Q: What does PBEsol give for Fe2PtNiN (space group P4/mmm) (at 5 GPa)?
A: The magnetic moment per atom is 1.20 μB per atom.

Q: What does GAM give for GaFe (space group Pm-3m) (remark: doubtful: it relaxed to a cell whose proportions differ from the given one's by over 8%)?
A: The magnetic moment per atom is 1.16 μB per atom.

Task: estimate the r²SCAN result for IrPt4Ag3 (space group P3m1) (remark: doubtful).
Answer: magnetic moment per atom 0.14 μB per atom

Task: estimate the MGGAC result for Co3AuN (space group P-4m2) (remark: not the ground state).
Answer: magnetic moment per atom 0.00 μB per atom

Task: estimate the HSE06 result for KLuFeCl6 (space group P312).
Answer: magnetic moment per atom 0.44 μB per atom

Task: estimate the r²SCAN result for CoB2SnO6 (space group R-3).
Answer: magnetic moment per atom 0.30 μB per atom
Experiment gives CoB2SnO6 (R-3) a saturation moment per atom of 0.213 μB (powder, in a saturating field, 1.8 K, saturation magnetization in fields up to 14 T).

Q: What does r²SCAN give for Co2Fe3Ni2 (space group R3m)?
A: The magnetic moment per atom is 1.84 μB per atom.

Q: What does r²SCAN give for WNi7 (space group Fm-3m) (uniaxial strain ε = +2.4% along [111]) (remark: doubtful)?
A: The magnetic moment per atom is 0.21 μB per atom.